DFT results

1. monoclinic zirconium(IV) molybdate (C2/c, #15), Sc dopant on a Zr site, 1 in 4: DFT-HSE06 theoretical widest gap near the Fermi level 3.936 eV, theoretical gap between filled and empty levels 0.109 eV, net spin moment of the cell 1 μB, largest spin moment on one atom 0.271 μB
2. ordered Cd0.5Zn0.5Se0.5Te0.5 (Pmn2_1, #31), Ga dopant on a Zn site, 1 in 8: DFT-r2SCAN theoretical widest gap near the Fermi level 0.593 eV, theoretical gap between filled and empty levels 0.000 eV
3. ordered BaSe0.5Te0.5 (R-3m, #166), Sb dopant on a Te site, 1 in 7: DFT-HSE06 theoretical widest gap near the Fermi level 1.459 eV, theoretical gap between filled and empty levels 0.000 eV, net spin moment of the cell 1 μB, largest spin moment on one atom 0.608 μB
4. Lu2Si2O7 (C2/m), Ta substituting for Lu, 12.5% Ta: DD-r2SCANH theoretical widest gap near the Fermi level 4.473 eV, theoretical gap between filled and empty levels 3.403 eV, net spin moment of the cell 2 μB, largest spin moment on one atom 1.096 μB; vs expt.: undoped Lu2Si2O7 (C2/m): optical gap 7.15 eV (10 K, exciton peak in synchrotron VUV luminescence excitation)
5. BaLaNO (Pmc2_1, #26): evGW0@PBEsol (remark: doubtful: the step to a band edge, which was taken from another method's bands, may not hold here) theoretical widest gap near the Fermi level 1.758 eV, theoretical gap between filled and empty levels 1.758 eV
6. B1 scandium(III) nitride, Rh dopant on a Sc site, 1 in 27: r2SCAN50 theoretical widest gap near the Fermi level 3.870 eV, theoretical gap between filled and empty levels 3.870 eV; vs expt.: undoped ScN (Fm-3m): band gap 0.9 eV
7. zinc-blende aluminium arsenide, Fe dopant on an Al site, 1 in 27: DD-RSH-CAM (remark: doubtful: the step to a band edge, which was taken from another method's bands, may not hold here) theoretical widest gap near the Fermi level 2.292 eV, theoretical gap between filled and empty levels 2.292 eV; vs expt.: undoped AlAs (zincblende, F-43m): band gap 2.13 eV (300 K)
8. Cs6Fe2O5 (Cm, #8), Rb dopant on a Cs site (18-fold site), 1 in 12: TASK theoretical widest gap near the Fermi level 2.569 eV, theoretical gap between filled and empty levels 2.569 eV
9. ordered AgIn0.5Ga0.5SeTe (C2, #5), Bi dopant on a Se site, 1 in 8: DFT-HSE06 theoretical widest gap near the Fermi level 0.619 eV, theoretical gap between filled and empty levels 0.619 eV, net spin moment of the cell 1 μB, largest spin moment on one atom 0.274 μB
10. ordered In0.5Ga0.5Se0.625Te0.375 (Pm, #6), neutral Ga-on-In antisite defect (site 1 of 4), 32-atom cell: HSE06+D3(BJ) theoretical widest gap near the Fermi level 1.150 eV, theoretical gap between filled and empty levels 1.150 eV
11. chalcopyrite copper aluminum selenide: DSH theoretical widest gap near the Fermi level 2.950 eV, theoretical gap between filled and empty levels 2.950 eV; vs expt.: band gap 2.7 eV
12. RbAuC2 (P4/mmm, #123), neutral Rb self-interstitial, 32-atom cell: OFR2 theoretical widest gap near the Fermi level 1.978 eV, theoretical gap between filled and empty levels 0.000 eV